{"formula": "Al2LaO6Y", "sg": "I-42m", "case": "-3.6% axial strain in the [100] direction", "xc": "PET-MAD-S 1.6 (machine-learned potential)", "volume [Å³ per atom]": 10.3}
{"formula": "niobium diantimonide", "sg": "C2/m", "case": "(010) plane strained biaxially by +1.6%", "xc": "MACE-MPA-0 (machine-learned potential)", "volume [Å³ per atom]": 23.0, "experiment": "unstrained NbSb2 (C2/m): volume = 22.25 Å³/atom (130 K, diffraction)"}
{"formula": "N4O4Ta3V", "sg": "Cm", "case": "-1.5% axial strain in the [010] direction", "xc": "RPBE", "volume [Å³ per atom]": 13.4}
{"formula": "ordered Sc0.5In0.5N", "sg": "P3m1", "xc": "DFT-PBEsol", "volume [Å³ per atom]": 14.7}
{"formula": "YbGeP2", "sg": "P3m1", "case": "at 1 GPa", "xc": "DFT-PBEsol", "volume [Å³ per atom]": 22.8}
{"formula": "Ti4Co7Ge3Si3", "sg": "R3m", "case": "-1% biaxial strain in the (0001) plane", "xc": "DFT-r2SCAN", "volume [Å³ per atom]": 12.3}
{"formula": "ordered Mg0.5Zn0.5O", "sg": "P3m1", "xc": "DFT-PBEsol", "volume [Å³ per atom]": 11.9}
{"formula": "AgIn", "sg": "P4/mmm", "case": "(110) plane strained biaxially by +2%", "xc": "SevenNet-l3i5 (machine-learned potential)", "remark": "doubtful: it relaxed to a cell whose proportions differ from the given one's by over 8%", "volume [Å³ per atom]": 21.5}
{"formula": "half-Heusler MnPdSb", "xc": "DFT-PBE", "volume [Å³ per atom]": 20.3, "experiment": "volume = 20.16 Å³/atom (diffraction)"}
{"formula": "platinum", "sg": "Im-3m", "xc": "MEAM (force field)", "volume [Å³ per atom]": 14.7, "experiment": "Pt (Fm-3m): volume = 15.08 Å³/atom (diffraction)"}
{"formula": "MoSTe", "sg": "P3m1", "case": "(0001) plane strained biaxially by +1%", "xc": "PBE+D3(BJ)", "volume [Å³ per atom]": 20.8}
{"formula": "ordered In0.6Al0.4P", "sg": "I-4m2", "case": "(001) plane strained biaxially by -1%", "xc": "DFT-PBEsol", "volume [Å³ per atom]": 23.1}